Computed values

Formula & Symmetry & System & experiment & Theory & Remark & Result \\
\hline
CrCl$_{3}$ & - & ultrathin sheet, on the lattice of CrBr3 & - & PBE & - & average nearest-neighbor distance 2.406 Å; vertical height h between the lowest and highest atoms 2.589 Å; average nearest-neighbor distance at the 2-coordinate Cl site 2.406 Å \\
SnCdSSe & R3m & - & - & LDA & without LO-TO splitting & highest phonon wavenumber at q = 0 (without LO–TO splitting) 195 cm^-1 \\
SiO$_{2}$ & P6$_{3}$22 & at 6 GPa & - & Tersoff (force field) & - & lowest ω$_{opt}$(Γ) (< 0 if imaginary) -223.5 cm^-1 \\
W3MoO12 & I4mm & at 6 GPa & - & r²SCAN & doubtful & hole effective mass (harmonic mean over directions) 1.598 m_0 \\
Si$_{3}$Sn & P$\bar{4}$m2 & +0.8% biaxial strain in the (001) plane & - & LDA & - & lowest ω$_{opt}$(Γ) (< 0 if imaginary) 91.72 cm^-1 \\
VO$_{2}$(B) & - & +1% biaxial strain in the (100) plane & VO2 (C2/m): a = 12.03, b = 3.69, c = 6.42 Å (powder, on the paper's own axes); unstrained VO2 (VO2(B), C2/m): density 4.05 g/cm³ & PBE & - & unit-cell edge length a 11.88 Å; length of lattice vector b 3.751 Å; lattice constant c 6.497 Å; density 3.984 g/cm³; average nearest-neighbor distance 1.816 Å; smallest first-neighbour distance of oxygen 1.689 Å \\
Y2TaNbO8 & P2 & -1.5% uniaxial strain along [010] & - & PBE & - & d$_{max}$ from Nb to its first coordination shell 1.989 Å; average transverse strain 0.346 % \\
In$_{2}$O$_{3}$ & R3m & - & In2O3 (R-3c): volume 12.61 Å³/atom (diffraction) & PBEsol & - & cell volume per atom 13.4 Å3/atom \\
GeBiSbTe4 & - & sheet, in-plane uniaxial ε = -2%, ⊥ shortest lattice translation & - & LDA & doubtful & ionization energy 5.44 eV \\
In2GaP3 & P3m1 & - & - & r²SCAN & - & compression modulus 73 GPa \\
InGaS$_{2}$ & P6$_{3}$mc & - & - & LDA (VWN) & - & computed lowest direct bandgap 0.751 eV \\
AlBN$_{2}$ & P3m1 & -1.5% biaxial strain in the (0001) plane & - & PBE & - & lowest ω$_{opt}$(Γ) (< 0 if imaginary) 155.9 cm^-1; orientationally averaged electronic relative permittivity ε$_{r}$,∞ 4.820 \\
GePN$_{3}$ & Amm2 & - & - & r²SCAN & - & electron effective mass 0.45 m_0 \\
CdCuO$_{2}$ & P3m1 & - & - & MACE-MPA-0 (machine-learned potential) & - & cell volume per atom 14.2 Å3/atom \\
GeSiO$_{4}$ & C2 & +1.5% biaxial strain in the (001) plane & - & PBE+D3(BJ) & - & electron effective mass 0.82 m_0 \\
dolomite-type CaB$_{2}$SnO$_{6}$ & - & at 12 GPa & - & GW (G0W0@PBE) & - & computed lowest direct bandgap 7.310 eV \\